Simulation summary

KGeTaO5 (space group C2/c, monoclinic) by r2SCAN meta-GGA -> ΔH_f -2.50 eV per atom
cubic Cs2NaAlF6 (space group Fm-3m, cubic), +2% (001) biaxial strain, out-of-plane dimension fixed by PET-OMat-S (machine-learned potential) -> strain energy E_s 3.000 meV per atom, ⟨σ_∥⟩ (tension positive) 1.363 GPa
CaBe2PAs (space group I4mm, tetragonal) by r2SCAN meta-GGA -> computed bandgap 0.98 eV
CaSrSeTe (space group R3m) by r2SCAN meta-GGA -> ΔH_f -2.14 eV per atom
Zn2Ge2P3Sb (space group C2), -1.2% uniaxial strain along [010] by DFT (PBEsol) (remark: without LO-TO splitting) -> highest-frequency Γ mode without LO–TO splitting 367 1/cm
ZrHf2S3Se3 (space group P3m1, trigonal) by EV93 -> m_h* (harmonic average over directions) 0.345 m_0
lanthanum orthoantimonate (LaSbO4) (space group I4_1/a, tetragonal) by DFT-LDA -> computed smallest valence-to-conduction band gap at the same k-point 2.767 eV
Ba2Y2AgAuSe2Te4 (space group Amm2, orthorhombic) by r2SCAN meta-GGA (remark: without LO-TO splitting) -> highest-frequency Γ mode without LO–TO splitting 168 1/cm
rocksalt lead sulfide, +2% biaxial strain parallel to (111) by PET-OMAD-S (machine-learned potential) (remark: without LO-TO splitting) -> highest-frequency Γ mode without LO–TO splitting 75 1/cm [experiment: unstrained PbS (Fm-3m): highest zone-centre phonon 65 cm⁻¹ (at 300 K)]
Ba2TiTaO6 (space group Fm-3m) by r2SCAN+rVV10 -> ΔH_f -3.41 eV per atom
Al2AsSb (space group P4/nmm, tetragonal) by HSE06 hybrid DFT -> computed bandgap 0.00 eV
SrMg2InGa (space group Fmm2, orthorhombic) by r2SCAN meta-GGA -> unit cell dimension a 6.499 Å, unit-cell edge length b 6.522 Å, c lattice constant 12.28 Å, ρ_calc 4.093 g/cc, average nearest-neighbor distance 2.892 Å, Sr–neighbour distance averaged over the 16 closest atoms 3.679 Å